Calculated properties

According to DFT-r2SCAN, substitutional indium on the zinc site (site 1 of 3) in Cd2 Hg1 S6 Zn3 (P3m1) (1/12 substitution) has a lattice parameter along the a axis of 3.997 Å, a c-axis lattice parameter of 19.82 Å, a ⟨d⟩ from the doped site to its 4 NNs of 2.567 Å and a ΔV_atom/V_atom of 1.823 %.
At the optB88-vdW level, a neutral carbon monovacancy (site 3 of 3) in C3 Cs1 N3 Ni1 S3 (P21/c) (44-atom supercell) (remark: doubtful: the moment doesn't fit the electron count, so bands are partly filled on this k-mesh) shows a total spin magnetic moment of the cell of 7.836 Bohr magnetons and a largest local magnetic moment (spin contribution) of 1.409 Bohr magnetons.
At the DFT-PBEsol level, the C1 Cr1 N1 Nb1 (11-20) surface (R3m) (7.6 Å slab) shows a mean density of states in a window of roughly ±0.2 eV centred on EF of 0.518 states/eV per atom, an electron spin polarization in an energy window around EF of 7.91 % and a largest local magnetic moment (spin contribution) of 1.710 Bohr magnetons.
At the DFT-r2SCAN level, substitutional antimony on the sulfur site in B3 beryllium monosulfide (1/27 substitution) shows a total spin magnetic moment of the cell of 1 Bohr magnetons and a largest local magnetic moment (spin contribution) of 0.204 Bohr magnetons.
At the DFT-r2SCAN level, Cd2 Ge4 Mn3 Re3 (Cmmm) shows a mean density of states in a window of roughly ±0.4 eV centred on EF of 0.527 states/eV per atom, an electron spin polarization in an energy window around EF of -39.47 %, a shear modulus (VRH average) of 64.76 GPa, a VRH Young's modulus of 167.6 GPa, a largest local magnetic moment (spin contribution) of 3.606 Bohr magnetons and a polycrystalline Poisson's ratio ν (Hill average) of 0.294.
At the RS-DDH level, substitutional chlorine on the selenium site (site 1 of 6) in Cs2 P2 Se6 Zn1 (P-1) (1/24 substitution) shows a calculated energy of the lowest unoccupied state relative to the highest occupied state of 1.545 eV, a total spin magnetic moment of the cell of 1 Bohr magnetons and a largest local magnetic moment (spin contribution) of 0.199 Bohr magnetons.
At the PBE0 level, a neutral Xe interstitial in BaMg2As2O8 (R-3) (52-atom cell) shows a calculated max. energy gap near EF of 5.420 eV and a calculated energy of the lowest unoccupied state relative to the highest occupied state of 5.420 eV.
According to DFT-PBEsol, the Cl2 H2 Mn1 O1 (100) surface (Pnma) (8.9 Å slab) has a magnetic moment of 0.83 Bohr magnetons per atom.
According to HISS, neutral antisite indium on the phosphorus sublattice (site 1 of 4) in ordered In0.25Al0.75P (R3m) (32-atom supercell) has a calculated max. energy gap near EF of 0.292 eV and a calculated energy of the lowest unoccupied state relative to the highest occupied state of 0.000 eV.
At the DFT-HSE06 level, a neutral oxygen interstitial in ordered In0.5Al0.5P (Pmm2) (24-atom supercell) shows a calculated max. energy gap near EF of 2.058 eV and a calculated energy of the lowest unoccupied state relative to the highest occupied state of 2.058 eV. Experiment gives In0.5Al0.5P (zincblende random alloy, F-43m) a smallest direct gap of 2.6 eV (film, low-temperature optical absorption).
According to DFT (LDA), LaCuO3 (R-3c) has a mean density of states in a window of roughly ±0.4 eV centred on EF of 0.274 states/eV per atom.
According to DFT-PBEsol, substitutional phosphorus on the selenium site (site 1 of 3) in ordered Sc2S0.5Se2.5 (C2/m) (1/15 substitution) (remark: doubtful: it relaxed to a cell whose proportions differ from the given one's by over 8%) has a mean density of states in a window of roughly ±0.4 eV centred on EF of 0.218 states/eV per atom.